Computed values

Within hybrid DFT (HSE06), In3BiTa4O16 [P1] is found to have an average volume per atom of 12.5 Å3/atom.

SrRu2SiGe [I4mm] was studied in r2SCAN+D3(BJ), where its average volume per atom equals 18.3 Å3/atom.

Within DFT (LDA), Sn5GeSi3C3 [Cm] (+1% (010) biaxial strain) is found to have an average volume per atom of 19.8 Å3/atom.

Within PET-OMAD-S+D3(BJ) (machine-learned potential), As3P [P-1] is found to have an average volume per atom of 19.4 Å3/atom.

Within PET-OMAD-S (machine-learned potential), Pt3RhCu2Al6 [I4mm] is found to have an average volume per atom of 13.7 Å3/atom.

Within r2SCAN+D3(BJ)-ATM, Rb3K3OS2 [Fmm2] is found to have an average volume per atom of 28.2 Å3/atom.

ScZrSi2As2 [P4mm] was studied in DFT (PBEsol), where its average volume per atom equals 17.7 Å3/atom.

BeO2 (beryllium peroxide) [Pa-3] was studied in rMS-RPBEl, where its average volume per atom equals 6.8 Å3/atom.

Within PET-OMat-S (machine-learned potential), TiTaCu4 [Immm] is found to have an average volume per atom of 13.5 Å3/atom.

Sr4As [Pm-3m] was studied in DFT (PBEsol), where its average volume per atom equals 45.4 Å3/atom.

Within DFT (PBEsol), Ga6Sb3SeS2 [C2/m] is found to have an average volume per atom of 20.7 Å3/atom.

Within DFT (PBEsol), Mg2YSi2 [P4/mmm] (-0.8% (001) biaxial strain) is found to have an average volume per atom of 19.5 Å3/atom.

Within DFT (r2SCAN), ordered Cd0.4Zn0.6S0.4Te0.6 [R3m] (+1.6% (0001) biaxial strain) is found to have an average volume per atom of 27.9 Å3/atom.

Within AM05, LaAlH6 [Fm-3m] is found to have an average volume per atom of 16.1 Å3/atom.

LiYSe2 [P3m1] was studied in MS2, where its average volume per atom equals 25.1 Å3/atom.

γ-TaNO (-4.5% uniaxial strain parallel to [001]) was studied in r2SCAN+D3(BJ), where its average volume per atom equals 13.1 Å3/atom. As measured, unstrained TaNO (C2/m) has a volume of 13.51 Å³/atom (diffraction).